In experiments on YIr2Si2 (P4/nmm), the band gap is 0 eV (a metal, no gap). We ran DFT-r2SCAN on YIr2Si2 (I4/mmm) and found that its calculated Eg is 0.00 eV.
Measurements on SnSSe (alloy, P-3m1) find a band gap of 1.59 eV (nanostructure, diffuse reflectance). We ran PBE+D3(BJ) on Janus SnSSe (P3m1) (biaxially strained by +3% in the (0001) plane, cell otherwise fixed) and found that its calculated Eg is 0.64 eV.
We ran DFT-PBEsol on cubic CaPb3Se4 (Pm-3m) and found that its calculated Eg is 0.20 eV.
We ran DFT-PBE on C15 SrPd2 and found that its calculated Eg is 0.00 eV.